beta-HfB2O5 was studied in HSE06, where its computed direct band gap equals 6.43 eV.
Within HSE06, Sc3BO6 in Cmc21 is found to have a computed direct band gap of 5.63 eV.
Ra2LuNbO6 in Fm-3m was studied in PBE0, where its computed direct band gap equals 5.36 eV and its theoretical density equals 8.96 g/cm3.
rubidium auride in Fm-3m was studied in r2SCANh, where its computed direct band gap equals 2.91 eV, its theoretical density equals 5.51 g/cm3 and its decomposition energy (negative if stable) equals 68 meV per atom. Experiment gives RbAu (CsCl type, Pm-3m) a density of 6.78 g/cm³.
Within HSE06, pseudo-scheelite cesium perrhenate is found to have a computed direct band gap of 5.97 eV and a computed E_g (with SOC) of 5.95 eV.
CaSnN2 in R-3m was studied in HSE06, where its computed direct band gap equals 2.83 eV. Experiment gives it a band gap of 2.3 eV (UV-vis diffuse reflectance).
PbSb2O6-type strontium metaantimonate was studied in HSE06, where its computed direct band gap equals 5.13 eV, its computed E_g (with SOC) equals 4.90 eV, its theoretical density equals 5.43 g/cm3 and its decomposition energy (negative if stable) equals -127 meV per atom. Experiment gives SrSb2O6 (P-31m) a band gap of 5.0 eV (powder, optical).
MgNiO2 in P4/mmm was studied in r2SCANh, where its computed direct band gap equals 4.29 eV, its theoretical density equals 5.26 g/cm3 and its decomposition energy (negative if stable) equals -4 meV per atom.
NaBaTiNbO6 in Cm was studied in HSE06, where its computed direct band gap equals 3.68 eV and its theoretical density equals 5.23 g/cm3.
Within HSE06, indium disilicate in C2/m is found to have a computed direct band gap of 4.79 eV and a computed E_g (with SOC) of 4.72 eV.
VO(AsO4) in P4/n was studied in HSE06, where its computed direct band gap equals 3.89 eV and its computed E_g (with SOC) equals 3.81 eV.
LiCuMgGeTe4 in I-4 was studied in HSE06, where its computed direct band gap equals 1.65 eV.